Formula, Symmetry, System, Functional, Result, lab value
O2Zr, #29, "+1% biaxial strain in the (010) plane, other dimensions held", r2SCAN meta-GGA, lowest optical phonon at the zone centre (negative if imaginary) 117.4 cm⁻¹; mean electronic relative permittivity 5.025; long-wavelength refractive index (mean over directions) 2.242, "unstrained O2Zr (phase not stated): electronic permittivity = 4.8 (refractive index squared), refractive index = 2.173"
As2BaGeO8, #12, -0.5% biaxial strain in the (001) plane, DFT (PBEsol), lowest optical phonon at the zone centre (negative if imaginary) 55.48 cm⁻¹, -
Sc4Se7Sn, #164, -, rVV10, lowest optical phonon at the zone centre (negative if imaginary) 16.32 cm⁻¹, -
Ga2Al3O8, C2/m, -2% biaxial strain in the (010) plane, r2SCAN meta-GGA, lowest optical phonon at the zone centre (negative if imaginary) 160.9 cm⁻¹, -
GeO2, #46, -, DFT (PBEsol), lowest optical phonon at the zone centre (negative if imaginary) 74.47 cm⁻¹; mean electronic relative permittivity 2.470; long-wavelength refractive index (mean over directions) 1.571, GeO2 (P42/mnm): electronic permittivity = 4.1 (in the basal plane); GeO2 (amorphous): refractive index = 1.6
MnBeGeSiAs4, I-4, -, r2SCAN meta-GGA, lowest optical phonon at the zone centre (negative if imaginary) 91.20 cm⁻¹, -
As5In6N, #157, +1% biaxial strain in the (10-10) plane, BEEF-vdW, lowest optical phonon at the zone centre (negative if imaginary) 44.18 cm⁻¹, -
WRh, Pmma, "+2.4% biaxial strain in the (010) plane, other dimensions held", PET-OMat-S (machine-learned potential), lowest optical phonon at the zone centre (negative if imaginary) 58.21 cm⁻¹, -
BaHfN2, #122, -, PET-MAD-S 1.6 (machine-learned potential), lowest optical phonon at the zone centre (negative if imaginary) 87.89 cm⁻¹, -
CSi, #24, -0.5% biaxial strain in the (001) plane, r2SCAN meta-GGA, lowest optical phonon at the zone centre (negative if imaginary) 252.7 cm⁻¹, -
Au2BaMgO8V2, #147, on the lattice of BaMgAg2V2O8, DFT (PBEsol), lowest optical phonon at the zone centre (negative if imaginary) -38.30 cm⁻¹, -
PtAg3, Pm-3m, -1% uniaxial strain along [001], r2SCAN meta-GGA, lowest optical phonon at the zone centre (negative if imaginary) 109.0 cm⁻¹, -
beta-HfMo2O8, #15, -, HSE06 hybrid DFT, lowest optical phonon at the zone centre (negative if imaginary) 67.83 cm⁻¹, -
Re4ScTi, #216, on the lattice of ScTiMn4, DFT (PBEsol), lowest optical phonon at the zone centre (negative if imaginary) 98.80 cm⁻¹, -
Hf3S6Se4Zr2, #156, at 2 GPa, r2SCAN+D3(BJ), lowest optical phonon at the zone centre (negative if imaginary) 17.18 cm⁻¹, -
Ga2Se2S, Cm, "-4.5% biaxial strain in the (100) plane, other dimensions held", rVV10, lowest optical phonon at the zone centre (negative if imaginary) 36.41 cm⁻¹, -
Ag3Pt5, #166, -, PET-MAD-S 1.6 (machine-learned potential), lowest optical phonon at the zone centre (negative if imaginary) 74.47 cm⁻¹, -
BNb2, #160, -, r2SCAN meta-GGA, lowest optical phonon at the zone centre (negative if imaginary) -88.12 cm⁻¹, -
Cd3Hg2STe4, #44, -, r2SCAN meta-GGA, lowest optical phonon at the zone centre (negative if imaginary) 15.98 cm⁻¹; mean lattice thermal conductivity at 300 K 0.910 W/(m K); mean lattice thermal conductivity at 300 K with a single isotope of each element 0.915 W/(m K), -
Cu3Sn, #194, -2% biaxial strain in the (0001) plane, r2SCAN meta-GGA, lowest optical phonon at the zone centre (negative if imaginary) 93.05 cm⁻¹, -
CoFe2Ge, #123, -, DFT (PBEsol), lowest optical phonon at the zone centre (negative if imaginary) 155.1 cm⁻¹, -
BrI2InPb, #8, -, PET-MAD-S 1.6 (machine-learned potential), lowest optical phonon at the zone centre (negative if imaginary) 13.77 cm⁻¹, -
C4NbSiTi2, #156, -, r2SCAN meta-GGA, lowest optical phonon at the zone centre (negative if imaginary) 84.23 cm⁻¹, -
MoNi4, #166, -, EAM (force field), lowest optical phonon at the zone centre (negative if imaginary) 43.48 cm⁻¹, -
TiBiSe2, P-6m2, -, HSE06 hybrid DFT, lowest optical phonon at the zone centre (negative if imaginary) 38.34 cm⁻¹, -
CGaNb2 MAX phase, #194, +2.4% biaxial strain in the (10-10) plane, HSE06 hybrid DFT, lowest optical phonon at the zone centre (negative if imaginary) 75.93 cm⁻¹, -
Co2RuV, #123, -, HSE12s, lowest optical phonon at the zone centre (negative if imaginary) 173.7 cm⁻¹, -
B2O6PbSn, #148, +3% uniaxial strain along [0001], DFT (PBEsol), lowest optical phonon at the zone centre (negative if imaginary) 80.34 cm⁻¹; mean electronic relative permittivity 4.022; long-wavelength refractive index (mean over directions) 2.006; birefringence (extraordinary less ordinary index) -0.079, -
GaRhSc, #187, -, HSEsol+SOC, lowest optical phonon at the zone centre (negative if imaginary) 96.70 cm⁻¹, -
HgMg4Se2Te3, #44, on the lattice of Mg4MnSe2Te3, DFT (PBEsol), lowest optical phonon at the zone centre (negative if imaginary) 18.69 cm⁻¹, -
B2FeMn3, #42, -, r2SCAN meta-GGA, lowest optical phonon at the zone centre (negative if imaginary) 255.8 cm⁻¹, -
As2BTi6, #189, -, MACE-MPA-0 (machine-learned potential), lowest optical phonon at the zone centre (negative if imaginary) 144.0 cm⁻¹, -